Computed values

W2O5Cl2 [Cmm2]; HSE06; computed minimum direct energy gap 2.67 eV
Cs2KCoF6 [Fm-3m]; r²SCAN; computed minimum direct energy gap 2.64 eV
LaMg2I7 [Cmcm]; HSE06+D3; computed minimum direct energy gap 2.78 eV; computed E_gap with SO coupling 2.29 eV; ρ 5.15 g/cc; energy relative to competing phases 21 meV atom⁻¹
CeThPoO6 [Imm2]; PBEsol; computed minimum direct energy gap 1.67 eV
Si2PS3 [P2/m]; HSE06+D3; computed minimum direct energy gap 2.37 eV; ρ 2.39 g/cc; energy relative to competing phases 87 meV atom⁻¹
CaCuP [P63/mmc]; HSE06; computed minimum direct energy gap 1.38 eV
KSCN [Pm]; r²SCAN; computed minimum direct energy gap 3.69 eV
alpha-GaPO4; PBEsol; computed minimum direct energy gap 4.67 eV [experiment: band gap = 7.1 eV]
Cd(OCN)2 [P-3m1]; rev-vdW-DF2; computed minimum direct energy gap 3.60 eV
MgPtI6 [R-3]; HSE06; computed minimum direct energy gap 1.29 eV
Li3MgNCl2 [R3m]; r²SCAN; computed minimum direct energy gap 3.10 eV
Cd3SCl4 [P-3m1]; PBE+D3; computed minimum direct energy gap 2.12 eV
Na2Ti3O7 [P21/m]; HSE06; computed minimum direct energy gap 4.87 eV [experiment: optical gap = 3.7 eV (pristine, undoped, UV-vis diffuse reflectance)]
AlTeI [P21/c]; HSE06; computed minimum direct energy gap 3.17 eV
CaZn2P2 [P-3m1]; HSE06; computed minimum direct energy gap 1.88 eV; ρ 4.01 g/cc; energy relative to competing phases -108 meV atom⁻¹
InAlSiS4 [I222]; r²SCAN; computed minimum direct energy gap 3.10 eV
POBr9 [P21/m]; HSE06; computed minimum direct energy gap 2.80 eV
kyawthuite (BiSbO4) [C2/c]; HSE06; computed minimum direct energy gap 4.41 eV; computed E_gap with SO coupling 4.11 eV
NCl3 [P63]; HSE06; computed minimum direct energy gap 3.68 eV
SrS7O22 [P1]; HSE06; computed minimum direct energy gap 6.97 eV
Cs2TeSe2 [Imm2]; HSE06; computed minimum direct energy gap 1.47 eV
LaLuBi2O6 [R3]; HSE06; computed minimum direct energy gap 4.33 eV
Y2TeF4 [R-3m]; HSE06; computed minimum direct energy gap 3.15 eV
K3Pb2Sn4H3 [P31m]; HSE06; computed minimum direct energy gap 0.63 eV